First-principles data

| Compound | Space group | System | Method | Remark | Result | experiment |
|---|---|---|---|---|---|---|
| Rb₂BeO₂ | I4/mmm, no. 139 | - | GGA-PBEsol | - | total (electronic + ionic) dielectric constant 7.3 | - |
| SiH | P-3m1, no. 164 | - | HSE | - | computed band gap 2.77 eV | - |
| MgSn₂S₂Se | I4/mmm, no. 139 | - | GGA-PBEsol | doubtful: two programs disagree under PBEsol | CBM effective mass 0.24 m_e | - |
| PdCoIn₂ | Fm-3m, no. 225 | - | r²SCAN | without LO-TO splitting | highest phonon wavenumber at q = 0 (without LO–TO splitting) 162 cm⁻¹ | - |
| HfPtNiAl | F-43m, no. 216 | - | LDA | - | ΔH_f -0.84 eV per atom | - |
| cotunnite HfO₂ | Pnma, no. 62 | - | HISS | - | computed minimum vertical band gap 5.854 eV | HfO2 (phase not stated): smallest direct gap = 5.9 eV |
| Y3Sc2GaN6 | C2/m | on the lattice of Y3Sc2InN6 | DD-PBE0 | - | computed minimum vertical band gap 1.281 eV | - |
| BeZnTe₂ | P3m1, no. 156 | -1.5% biaxial strain in the (0001) plane | M05 | - | computed minimum vertical band gap 3.602 eV | - |
| ZrSe5 | Cmcm | -0.8% uniaxial strain along [001] | HSE06+D3(BJ) | - | volume 24.4 Å³ per atom | - |
| BeZn4S3Te2 | R3m | -1% biaxial strain in the (10-10) plane | PET-OMat-S (machine-learned potential) | - | lowest zone-center optical phonon frequency (negative if imaginary) 30.75 cm⁻¹ | - |
| NbMn₄Pb | F-43m, no. 216 | - | MACE-MPA-0 (machine-learned potential) | - | volume 13.9 Å³ per atom | - |
| CdZnTe2 | Pmm2 | +2% biaxial strain in the (001) plane, other dimensions held | GGA-PBEsol | - | lowest zone-center optical phonon frequency (negative if imaginary) 29.35 cm⁻¹ | - |
| BeHgS₂ | Pmn2₁, no. 31 | - | HSE | doubtful: it includes the strain energy of another functional's geometry | energy difference ΔE with respect to the P-4m2 phase -16.78 meV atom⁻¹ | - |
| tetragonal scheelite BiVO4 | I41/a | - | GW (G0W0@r2SCAN) | - | computed band gap 3.40 eV | - |
| SnGe2N4 | Imma | +1.5% biaxial strain in the (010) plane, other dimensions held | r2SCAN+D3(BJ)-ATM | - | computed minimum vertical band gap 0.999 eV | - |
| NiCo5 | P2/m | on the lattice of NiCu5 | GGA-PBEsol | - | lowest zone-center optical phonon frequency (negative if imaginary) 119.1 cm⁻¹ | - |
| Li₈Po₃Te | Pm-3m, no. 221 | - | GGA-PBEsol | - | longitudinal wave velocity of the polycrystalline aggregate 3.147 km/s; aggregate shear-wave velocity V_S 1.865 km/s; θ_D from the mean sound velocity 213.6 K | - |
| BeCd₃Te₄ | Amm2, no. 38 | - | GGA-PBEsol | doubtful | direction-averaged optical dielectric constant 8.598; directionally averaged long-wavelength refractive index 2.932 | - |
| TaPt₂ | Immm, no. 71 | - | HSE | - | lowest zone-center optical phonon frequency (negative if imaginary) 110.5 cm⁻¹ | - |
| NiB | Cmcm | +4.5% shear strain between [010] and [100] | SCAN | - | computed band gap 0.00 eV | unstrained NiB (Cmcm): band gap = 0 eV (metallic, no gap) |
| FePt₂In | P4/mmm, no. 123 | - | HSE | not the ground state | lowest zone-center optical phonon frequency (negative if imaginary) 33.60 cm⁻¹ | - |
| ordered Sn₀.₂Ge₀.₄Si₀.₄ | Cm, no. 8 | - | GGA-PBEsol | without LO-TO splitting | highest phonon wavenumber at q = 0 (without LO–TO splitting) 456 cm⁻¹ | - |
| RuCuBi2O6 | R3 | at 2 GPa | r²SCAN | not the ground state | volume 12.4 Å³ per atom | - |
| ordered HgS₀.₅Te₀.₅ | P3m1, no. 156 | - | GGA-PBEsol | - | volume 29.8 Å³ per atom | - |
| IrGaAl₂ | Cmcm, no. 63 | - | r²SCAN | - | volumetric mass density 8.619 g/cc; average nearest-neighbor distance 2.578 Å; length of lattice vector a 3.052 Å; b-axis length 9.426 Å; lattice parameter c 8.461 Å; Ir-site bond length averaged over the 9 nearest neighbours 2.606 Å | - |
| Ca₂TlInBr₅Cl | P1, no. 1 | - | evGW@r2SCAN | - | computed band gap 5.99 eV | - |
| ordered Cs₀.₂₅Rb₀.₂₅Li₀.₅Br₀.₇₅Cl₀.₂₅ | Amm2, no. 38 | - | r²SCAN | - | CBM effective mass 0.41 m_e | - |
| TaRhCu4 | F-43m | - | BLYP | - | DOS within ~0.2 eV of E_F 0.343 states/eV per atom | - |
| 1T-HfS2 | P-3m1 | -1.5% uniaxial strain along [11-20] | rev-vdW-DF2 | - | computed band gap 0.83 eV | unstrained HfS2 (1T octahedral layered, P-3m1): band gap = 1.96 eV |
| kotulskite (PdTe) | - | +2.4% uniaxial strain along [1-100] | HSE12 | without LO-TO splitting | highest phonon wavenumber at q = 0 (without LO–TO splitting) 185 cm⁻¹ | - |
| LuTaO₄ | I4₁/a, no. 88 | - | r²SCAN | - | volumetric mass density 9.804 g/cc; average nearest-neighbor distance 1.948 Å; length of lattice vector a 5.134 Å; lattice parameter c 10.79 Å; Ta-site bond length averaged over the 4 nearest neighbours 1.880 Å | LuTaO4 (phase not stated): density = 9.75 g/cm³ |
| AgHg₂InS₄ | I-42m, no. 121 | - | PET-MAD-S 1.6 (machine-learned potential) | without LO-TO splitting | highest phonon wavenumber at q = 0 (without LO–TO splitting) 298 cm⁻¹ | - |